First-principles data

DFT (LDA) gives ordered Ti0.5Hf0.5O2 (Cmmm) (+0.8% (001) biaxial strain) a mean atomic volume of 11.2 Å3/atom.
DFT-PBEsol predicts that W3Nb (P4/mmm) has a mean atomic volume of 16.0 Å3/atom.
DFT (LDA) predicts that GaYN2 (Cm) has a mean atomic volume of 14.0 Å3/atom.
PBE+D3(BJ) predicts that AlB5P6 (P-62m) (at p = 6 GPa) has a mean atomic volume of 14.3 Å3/atom.
DFT (LDA) gives ordered In0.75Sc0.25N (P3m1) a mean atomic volume of 15.0 Å3/atom.
DFT-PBE predicts that Nb2YLaO8 (C2) (uniaxial [010] strain of -1.5%) has a mean atomic volume of 13.3 Å3/atom.
DFT-PBE predicts that AlInSe3 (R-3c) (at p = 4 GPa) has a mean atomic volume of 22.1 Å3/atom.
DFT (r2SCAN) gives TaLaBa2O6 (R-3) a mean atomic volume of 16.2 Å3/atom.
DFT-PBEsol predicts that ordered Ga0.5Al0.5BN2 (Cm) (-3% (100) biaxial strain) has a mean atomic volume of 7.9 Å3/atom.
MACE-MPA-0 (machine-learned potential) gives Ge3N4 (I-43d) (uniaxial [110] strain of -1.2%) a mean atomic volume of 11.7 Å3/atom.
MACE-MPA-0 (machine-learned potential) predicts that W5Nb2 (C2/m) (-0.5% (010) biaxial strain) has a mean atomic volume of 16.5 Å3/atom.
PET-OMat-S (machine-learned potential) gives cubic TaC a mean atomic volume of 11.2 Å3/atom. Experimentally, TaC (Fm-3m) has a volume of 11.04 Å³/atom (diffraction).
DFT (r2SCAN) predicts that KIn2Ga (F-43m) has a mean atomic volume of 26.2 Å3/atom.
GFN1-xTB (tight binding) gives SnSi6Ge7 (R3) (-1.6% biaxial strain in the (0001) plane) a mean atomic volume of 23.1 Å3/atom.
PET-MAD-S 1.6 (machine-learned potential) predicts that Al4BaSi3 (P4/mmm) has a mean atomic volume of 21.4 Å3/atom.
DFT-PBEsol gives MoHf2CN2 (P3m1) (-1.5% (0001) biaxial strain) a mean atomic volume of 10.9 Å3/atom.
MS2 predicts that ordered Sc0.25Al0.75N (P-43m) has a mean atomic volume of 11.4 Å3/atom.
DFT-PBE predicts that K2S3 (Cmc2_1) has a mean atomic volume of 27.7 Å3/atom. In the lab, it shows a volume of 27.08 Å³/atom (diffraction).
PET-OMAD-S (machine-learned potential) predicts that IrNa4O4 (I4/m) (at p = 5 GPa) has a mean atomic volume of 12.2 Å3/atom.
DFT (r2SCAN) predicts that cubic ScN has a mean atomic volume of 11.5 Å3/atom. As measured, ScN (Fm-3m) has a volume of 11.46 Å³/atom (diffraction).
DFT (r2SCAN) predicts that YRbS2 (R-3m) has a mean atomic volume of 27.4 Å3/atom. Experiment gives YRbS2 (R-3m) a volume of 26.95 Å³/atom (302 K, diffraction).
PET-OMAD-S (machine-learned potential) predicts that In4AlBAs6 (C222) has a mean atomic volume of 24.4 Å3/atom.
PET-OMAD-S (machine-learned potential) gives MoHfC2O8 (I-4m2) (at p = 1.5 GPa) a mean atomic volume of 9.0 Å3/atom.
DFT-PBEsol predicts that CoPdO2 delafossite (uniaxial [11-20] strain of +2.4%) has a mean atomic volume of 10.2 Å3/atom.